Computed values

| compound | space group | case | functional | remark | result | expt. |
|---|---|---|---|---|---|---|
| GaAl₃P₃As | R3m, no. 160 | - | PBE | - | calculated widest gap near the Fermi level 1.351 eV; calculated gap between filled and empty levels 1.351 eV | - |
| In₃GaP₄ | P4̄3m, no. 215 | neutral In-on-Ga antisite, 32-atom cell | PBEsol | - | calculated widest gap near the Fermi level 0.787 eV; calculated gap between filled and empty levels 0.787 eV | In0.75Ga0.25P (P63mc): band gap = 1.6 eV (nanostructure, 10 K, photoluminescence assigned to band-to-band emission) |
| ZnTe | - | Se replacing Te, 1 in 16 | PBE | - | calculated widest gap near the Fermi level 1.034 eV; calculated gap between filled and empty levels 1.034 eV | undoped ZnTe (cubic, F-43m): band gap = 2.25 eV (300 K) |
| schafarzikite-type NiSb₂O₄ | - | neutral O monovacancy (next to 2 Ni and 1 Sb), 28-atom cell | PBEsol0 | not the ground state | calculated widest gap near the Fermi level 1.637 eV; calculated gap between filled and empty levels 1.637 eV; net spin moment of the cell 8 μB; largest spin moment on one atom 1.697 μB | - |